Formula, Space group, Case, Theory, Remark, ω_max(Γ) [cm^-1], experiment
GaBC, #187, -, GGA-PBE, without LO-TO splitting, 694, -
GaTiTaO6, #102, -, GGA-PBE, without LO-TO splitting, 808, -
BaAlSiH, P3m1, -1% biaxial strain in the (0001) plane, GGA-PBE, without LO-TO splitting, 1241, -
ordered MoS0.5SeTe0.5, #156, -, LDA, without LO-TO splitting, 432, -
hawleyite (CdS), -, +1.5% uniaxial strain along [111], Stillinger-Weber (force field), without LO-TO splitting, 380, "CdS (F-43m): highest zone-centre phonon = 246 cm⁻¹ (film, 4.1 nm, 100 K, in situ resonant Raman)"
CdSiN2, #160, at 16 GPa, PBE+D3, without LO-TO splitting, 1146, -
tetragonal ZrO2, -, -, r²SCAN, without LO-TO splitting, 650, "highest zone-centre phonon = 648 cm⁻¹ (tetragonal, powder, Raman spectroscopy)"
LiBiPCl, #31, -, PET-MAD-S 1.6 (machine-learned potential), without LO-TO splitting, 332, -